YSc2InN4 [Pmmm] | PBEsol on HSE06 bands with spin–orbit coupling | 300 K electron mobility averaged over x, y and z: 196.3 cm² V⁻¹ s⁻¹ | mean mobility of electrons parallel to the strained plane at T = 300 K: 267.8 cm² V⁻¹ s⁻¹ | μn (300 K, normal to strain plane): 53.38 cm² V⁻¹ s⁻¹
Cd1 Mg1 S2 [#160], +1.5% equibiaxial strain in (0001) | PBEsol on HSE06 bands with spin–orbit coupling (remark: doubtful) | 300 K electron mobility averaged over x, y and z: 275.4 cm² V⁻¹ s⁻¹ | mean mobility of electrons parallel to the strained plane at T = 300 K: 285.2 cm² V⁻¹ s⁻¹ | μn (300 K, normal to strain plane): 255.8 cm² V⁻¹ s⁻¹ | one-third of the trace of the hole mobility tensor at 300 K: 17.87 cm² V⁻¹ s⁻¹ | hole mobility at 300 K averaged over directions in the strained plane: 23.40 cm² V⁻¹ s⁻¹ | hole mobility perpendicular to the strained plane at 300 K: 6.809 cm² V⁻¹ s⁻¹
LiZrPdGa [F-43m] | PBEsol on HSE06 bands with spin–orbit coupling | 300 K electron mobility averaged over x, y and z: 61.59 cm² V⁻¹ s⁻¹ | one-third of the trace of the hole mobility tensor at 300 K: 96.44 cm² V⁻¹ s⁻¹
LiAlSe2 [P-4m2] | PBEsol on HSE06 bands with spin–orbit coupling | 300 K electron mobility averaged over x, y and z: 370.5 cm² V⁻¹ s⁻¹ | basal-plane electron mobility at 300 K: 380.2 cm² V⁻¹ s⁻¹ | electron mobility along the c axis at 300 K: 350.9 cm² V⁻¹ s⁻¹ | one-third of the trace of the hole mobility tensor at 300 K: 11.97 cm² V⁻¹ s⁻¹ | hole mobility perpendicular to the c axis at 300 K: 14.61 cm² V⁻¹ s⁻¹ | 300 K hole mobility along the crystallographic c axis: 6.708 cm² V⁻¹ s⁻¹
zinc blende ZnO, +1.6% equibiaxial strain in (110) | PBEsol on HSE06 bands with spin–orbit coupling | 300 K electron mobility averaged over x, y and z: 416.9 cm² V⁻¹ s⁻¹ | mean mobility of electrons parallel to the strained plane at T = 300 K: 428.1 cm² V⁻¹ s⁻¹ | μn (300 K, normal to strain plane): 394.6 cm² V⁻¹ s⁻¹ [measured: unstrained ZnO (zincite, P63mc): electron mobility = 200 cm²/(V s) (lattice mobility)]
Li1 Na1 S2 Zn1 [#156] | PBEsol on HSE06 bands with spin–orbit coupling | 300 K electron mobility averaged over x, y and z: 163.8 cm² V⁻¹ s⁻¹ | basal-plane electron mobility at 300 K: 180.8 cm² V⁻¹ s⁻¹ | electron mobility along the c axis at 300 K: 129.8 cm² V⁻¹ s⁻¹
1T-HfSe2 [P-3m1], +5.4% shear strain between [1-100] and [11-20] | PBEsol on HSE06 bands with spin–orbit coupling | 300 K electron mobility averaged over x, y and z: 46.01 cm² V⁻¹ s⁻¹ | one-third of the trace of the hole mobility tensor at 300 K: 104.7 cm² V⁻¹ s⁻¹ [measured: HfSe2 (P-3m1): electron mobility = 1.589 cm²/(V s) (single crystal, Hall mobility, n-type, iodine-transported crystal, Hall effect)]
Ge1 Si1 [#95], uniaxial [001] strain of -1.2% | PBEsol on HSE06 bands with spin–orbit coupling (remark: doubtful) | 300 K electron mobility averaged over x, y and z: 721.2 cm² V⁻¹ s⁻¹ | μn (∥ stress, 300 K): 162.1 cm² V⁻¹ s⁻¹ | average electron mobility perpendicular to the stress at 300 K: 1001 cm² V⁻¹ s⁻¹ | one-third of the trace of the hole mobility tensor at 300 K: 6268 cm² V⁻¹ s⁻¹ | μp (∥ stress, 300 K): 8621 cm² V⁻¹ s⁻¹ | μp (⊥ stress, avg., 300 K): 5092 cm² V⁻¹ s⁻¹
Ga1 S1 [#58] | PBEsol on HSE06 bands with spin–orbit coupling | 300 K electron mobility averaged over x, y and z: 37.79 cm² V⁻¹ s⁻¹ | one-third of the trace of the hole mobility tensor at 300 K: 69.62 cm² V⁻¹ s⁻¹ [measured: Ga1 S1 (P63/mmc): electron mobility = 12 cm²/(V s) (Hall mobility), hole mobility = 5 cm²/(V s) (single crystal, 298 K, Hall mobility, p-type, under illumination, photo-Hall effect)]
Al2PSb [P3m1], at 4 GPa | PBEsol on HSE06 bands with spin–orbit coupling | 300 K electron mobility averaged over x, y and z: 422.9 cm² V⁻¹ s⁻¹ | basal-plane electron mobility at 300 K: 491.5 cm² V⁻¹ s⁻¹ | electron mobility along the c axis at 300 K: 285.8 cm² V⁻¹ s⁻¹ | one-third of the trace of the hole mobility tensor at 300 K: 594.2 cm² V⁻¹ s⁻¹ | hole mobility perpendicular to the c axis at 300 K: 821.9 cm² V⁻¹ s⁻¹ | 300 K hole mobility along the crystallographic c axis: 139.0 cm² V⁻¹ s⁻¹
Al1 As1 S1 Zn1 [#160] | PBEsol on HSE06 bands with spin–orbit coupling | 300 K electron mobility averaged over x, y and z: 565.3 cm² V⁻¹ s⁻¹ | basal-plane electron mobility at 300 K: 528.5 cm² V⁻¹ s⁻¹ | electron mobility along the c axis at 300 K: 638.8 cm² V⁻¹ s⁻¹ | one-third of the trace of the hole mobility tensor at 300 K: 134.5 cm² V⁻¹ s⁻¹ | hole mobility perpendicular to the c axis at 300 K: 185.3 cm² V⁻¹ s⁻¹ | 300 K hole mobility along the crystallographic c axis: 32.99 cm² V⁻¹ s⁻¹
Al1 Ga1 P2 [#160], +0.75% equibiaxial strain in (0001) | PBEsol on HSE06 bands with spin–orbit coupling | 300 K electron mobility averaged over x, y and z: 299.9 cm² V⁻¹ s⁻¹ | mean mobility of electrons parallel to the strained plane at T = 300 K: 304.2 cm² V⁻¹ s⁻¹ | μn (300 K, normal to strain plane): 291.1 cm² V⁻¹ s⁻¹ | hole mobility at 300 K averaged over directions in the strained plane: 90.70 cm² V⁻¹ s⁻¹
Be1 Se2 Zn1 [#115], uniaxial [001] strain of -1% | PBEsol on HSE06 bands with spin–orbit coupling | 300 K electron mobility averaged over x, y and z: 259.2 cm² V⁻¹ s⁻¹ | μn (∥ stress, 300 K): 143.9 cm² V⁻¹ s⁻¹ | average electron mobility perpendicular to the stress at 300 K: 316.8 cm² V⁻¹ s⁻¹ | one-third of the trace of the hole mobility tensor at 300 K: 120.9 cm² V⁻¹ s⁻¹ | μp (∥ stress, 300 K): 98.94 cm² V⁻¹ s⁻¹ | μp (⊥ stress, avg., 300 K): 131.9 cm² V⁻¹ s⁻¹
Al1 B1 N2 [#8], -0.5% equibiaxial strain in (010) | PBEsol on HSE06 bands with spin–orbit coupling | 300 K electron mobility averaged over x, y and z: 40.44 cm² V⁻¹ s⁻¹ | mean mobility of electrons parallel to the strained plane at T = 300 K: 28.61 cm² V⁻¹ s⁻¹ | μn (300 K, normal to strain plane): 64.09 cm² V⁻¹ s⁻¹ | one-third of the trace of the hole mobility tensor at 300 K: 12.98 cm² V⁻¹ s⁻¹ | hole mobility at 300 K averaged over directions in the strained plane: 2.796 cm² V⁻¹ s⁻¹ | hole mobility perpendicular to the strained plane at 300 K: 33.34 cm² V⁻¹ s⁻¹
B3 MgSe, +1.6% equibiaxial strain in (001) | PBEsol on HSE06 bands with spin–orbit coupling | 300 K electron mobility averaged over x, y and z: 312.6 cm² V⁻¹ s⁻¹ | mean mobility of electrons parallel to the strained plane at T = 300 K: 313.4 cm² V⁻¹ s⁻¹ | μn (300 K, normal to strain plane): 311.0 cm² V⁻¹ s⁻¹ | one-third of the trace of the hole mobility tensor at 300 K: 19.41 cm² V⁻¹ s⁻¹ | hole mobility at 300 K averaged over directions in the strained plane: 16.46 cm² V⁻¹ s⁻¹ | hole mobility perpendicular to the strained plane at 300 K: 25.30 cm² V⁻¹ s⁻¹
3C-SiC [#216], shear strain of +1.5% between the [110] and [001] directions | PBEsol on HSE06 bands with spin–orbit coupling | 300 K electron mobility averaged over x, y and z: 2132 cm² V⁻¹ s⁻¹ | one-third of the trace of the hole mobility tensor at 300 K: 292.5 cm² V⁻¹ s⁻¹ [measured: unstrained SiC (3C, F-43m): electron mobility = 1000 cm²/(V s) (low field), hole mobility = 40 cm²/(V s) (298 K)]
Al1 N2 Sc1 [#59] | PBEsol on HSE06 bands with spin–orbit coupling | 300 K electron mobility averaged over x, y and z: 199.2 cm² V⁻¹ s⁻¹ | one-third of the trace of the hole mobility tensor at 300 K: 152.5 cm² V⁻¹ s⁻¹
zinc blende MgTe, -3% equibiaxial strain in (111) | PBEsol on HSE06 bands with spin–orbit coupling | 300 K electron mobility averaged over x, y and z: 335.0 cm² V⁻¹ s⁻¹ | mean mobility of electrons parallel to the strained plane at T = 300 K: 314.2 cm² V⁻¹ s⁻¹ | μn (300 K, normal to strain plane): 376.5 cm² V⁻¹ s⁻¹ | one-third of the trace of the hole mobility tensor at 300 K: 71.79 cm² V⁻¹ s⁻¹ | hole mobility at 300 K averaged over directions in the strained plane: 96.25 cm² V⁻¹ s⁻¹
Al2PBi [I-42d], +3% uniaxial strain along [001] | PBEsol on HSE06 bands with spin–orbit coupling | 300 K electron mobility averaged over x, y and z: 528.8 cm² V⁻¹ s⁻¹ | μn (∥ stress, 300 K): 489.1 cm² V⁻¹ s⁻¹
rock-salt GaN [Fm-3m], -2% uniaxial strain along [001] | PBEsol on HSE06 bands with spin–orbit coupling | 300 K electron mobility averaged over x, y and z: 754.9 cm² V⁻¹ s⁻¹ | μn (∥ stress, 300 K): 483.3 cm² V⁻¹ s⁻¹ | average electron mobility perpendicular to the stress at 300 K: 890.7 cm² V⁻¹ s⁻¹ | one-third of the trace of the hole mobility tensor at 300 K: 82.31 cm² V⁻¹ s⁻¹ | μp (∥ stress, 300 K): 103.2 cm² V⁻¹ s⁻¹ | μp (⊥ stress, avg., 300 K): 71.89 cm² V⁻¹ s⁻¹ [measured: unstrained GaN (wurtzite, P63mc): electron mobility = 1000 cm²/(V s), hole mobility = 30 cm²/(V s) (highest value)]
K1 Li1 Se2 Zn1 [#119] | PBEsol on HSE06 bands with spin–orbit coupling | 300 K electron mobility averaged over x, y and z: 132.9 cm² V⁻¹ s⁻¹ | basal-plane electron mobility at 300 K: 140.6 cm² V⁻¹ s⁻¹ | electron mobility along the c axis at 300 K: 117.6 cm² V⁻¹ s⁻¹
SrPbSe2 [R-3m] | PBEsol on HSE06 bands with spin–orbit coupling | 300 K electron mobility averaged over x, y and z: 111.9 cm² V⁻¹ s⁻¹ | basal-plane electron mobility at 300 K: 133.6 cm² V⁻¹ s⁻¹ | electron mobility along the c axis at 300 K: 68.38 cm² V⁻¹ s⁻¹ | one-third of the trace of the hole mobility tensor at 300 K: 63.54 cm² V⁻¹ s⁻¹ | hole mobility perpendicular to the c axis at 300 K: 64.24 cm² V⁻¹ s⁻¹ | 300 K hole mobility along the crystallographic c axis: 62.15 cm² V⁻¹ s⁻¹
K1 P1 Sr1 [#216] | PBEsol on HSE06 bands with spin–orbit coupling | 300 K electron mobility averaged over x, y and z: 156.7 cm² V⁻¹ s⁻¹
As1 B2 P1 [#122], -0.8% equibiaxial strain in (100) | PBEsol on HSE06 bands with spin–orbit coupling | 300 K electron mobility averaged over x, y and z: 1812 cm² V⁻¹ s⁻¹ | mean mobility of electrons parallel to the strained plane at T = 300 K: 1448 cm² V⁻¹ s⁻¹ | μn (300 K, normal to strain plane): 2541 cm² V⁻¹ s⁻¹ | one-third of the trace of the hole mobility tensor at 300 K: 2073 cm² V⁻¹ s⁻¹ | hole mobility at 300 K averaged over directions in the strained plane: 1881 cm² V⁻¹ s⁻¹ | hole mobility perpendicular to the strained plane at 300 K: 2457 cm² V⁻¹ s⁻¹
In1 N4 Sc1 Y2 [#65], uniaxial [010] strain of -1% | PBEsol on HSE06 bands with spin–orbit coupling | 300 K electron mobility averaged over x, y and z: 265.5 cm² V⁻¹ s⁻¹ | μn (∥ stress, 300 K): 105.4 cm² V⁻¹ s⁻¹ | average electron mobility perpendicular to the stress at 300 K: 345.5 cm² V⁻¹ s⁻¹ | one-third of the trace of the hole mobility tensor at 300 K: 70.47 cm² V⁻¹ s⁻¹ | μp (∥ stress, 300 K): 96.48 cm² V⁻¹ s⁻¹ | μp (⊥ stress, avg., 300 K): 57.46 cm² V⁻¹ s⁻¹
C2 Si1 Ti1 [#160], under 3 GPa pressure | PBEsol on HSE06 bands with spin–orbit coupling (remark: doubtful) | 300 K electron mobility averaged over x, y and z: 76.13 cm² V⁻¹ s⁻¹ | basal-plane electron mobility at 300 K: 80.19 cm² V⁻¹ s⁻¹ | electron mobility along the c axis at 300 K: 67.99 cm² V⁻¹ s⁻¹
Al1 Ga3 N4 [#156], -2.4% equibiaxial strain in (0001) | PBEsol on HSE06 bands with spin–orbit coupling | 300 K electron mobility averaged over x, y and z: 1181 cm² V⁻¹ s⁻¹ | mean mobility of electrons parallel to the strained plane at T = 300 K: 1138 cm² V⁻¹ s⁻¹ | μn (300 K, normal to strain plane): 1265 cm² V⁻¹ s⁻¹ | one-third of the trace of the hole mobility tensor at 300 K: 46.73 cm² V⁻¹ s⁻¹ | hole mobility at 300 K averaged over directions in the strained plane: 65.03 cm² V⁻¹ s⁻¹ | hole mobility perpendicular to the strained plane at 300 K: 10.14 cm² V⁻¹ s⁻¹ [measured: Al0.25Ga0.75N (alloy, amorphous): electron mobility = 63.1 cm²/(V s) (film, 4.6e+10 carriers per cm³, Hall mobility, undoped, pulsed laser deposited)]
Al1 Ga3 P4 [#115], +1.5% equibiaxial strain in (001) | PBEsol on HSE06 bands with spin–orbit coupling (remark: doubtful) | 300 K electron mobility averaged over x, y and z: 375.9 cm² V⁻¹ s⁻¹ | mean mobility of electrons parallel to the strained plane at T = 300 K: 536.2 cm² V⁻¹ s⁻¹ | μn (300 K, normal to strain plane): 55.37 cm² V⁻¹ s⁻¹
wurtzite BP [#186], +1.5% equibiaxial strain in (10-10) | PBEsol on HSE06 bands with spin–orbit coupling (remark: doubtful) | 300 K electron mobility averaged over x, y and z: 1636 cm² V⁻¹ s⁻¹ | mean mobility of electrons parallel to the strained plane at T = 300 K: 1890 cm² V⁻¹ s⁻¹ | μn (300 K, normal to strain plane): 1129 cm² V⁻¹ s⁻¹ | one-third of the trace of the hole mobility tensor at 300 K: 3736 cm² V⁻¹ s⁻¹ | hole mobility at 300 K averaged over directions in the strained plane: 2518 cm² V⁻¹ s⁻¹ | hole mobility perpendicular to the strained plane at 300 K: 6173 cm² V⁻¹ s⁻¹ [measured: unstrained BP (F-43m): electron mobility = 120 cm²/(V s) (300 K, drift mobility, purest material), hole mobility = 70 cm²/(V s) (300 K)]
ScGaAl2N4 [Pmm2], +3% biaxial strain in the (001) plane | PBEsol on HSE06 bands with spin–orbit coupling | 300 K electron mobility averaged over x, y and z: 379.0 cm² V⁻¹ s⁻¹ | mean mobility of electrons parallel to the strained plane at T = 300 K: 370.5 cm² V⁻¹ s⁻¹ | μn (300 K, normal to strain plane): 396.2 cm² V⁻¹ s⁻¹
Al1 P1 Se1 Zn1 [#160] | PBEsol on HSE06 bands with spin–orbit coupling | 300 K electron mobility averaged over x, y and z: 199.1 cm² V⁻¹ s⁻¹ | basal-plane electron mobility at 300 K: 197.1 cm² V⁻¹ s⁻¹ | electron mobility along the c axis at 300 K: 202.9 cm² V⁻¹ s⁻¹ | mean mobility of electrons parallel to the strained plane at T = 300 K: 197.1 cm² V⁻¹ s⁻¹ | μn (300 K, normal to strain plane): 202.9 cm² V⁻¹ s⁻¹ | one-third of the trace of the hole mobility tensor at 300 K: 91.71 cm² V⁻¹ s⁻¹
GaAl3N4 [Amm2], -1% uniaxial strain along [100] | PBEsol on HSE06 bands with spin–orbit coupling | 300 K electron mobility averaged over x, y and z: 626.4 cm² V⁻¹ s⁻¹ | μn (∥ stress, 300 K): 561.8 cm² V⁻¹ s⁻¹ | average electron mobility perpendicular to the stress at 300 K: 658.7 cm² V⁻¹ s⁻¹ | one-third of the trace of the hole mobility tensor at 300 K: 79.64 cm² V⁻¹ s⁻¹ | μp (∥ stress, 300 K): 183.9 cm² V⁻¹ s⁻¹ | μp (⊥ stress, avg., 300 K): 27.48 cm² V⁻¹ s⁻¹ [measured: Al0.75Ga0.25N (alloy, P63mc): electron mobility = 26 cm²/(V s) (film, doped, 5.6e+18 carriers per cm³, 295 K, Hall mobility, Hall effect)]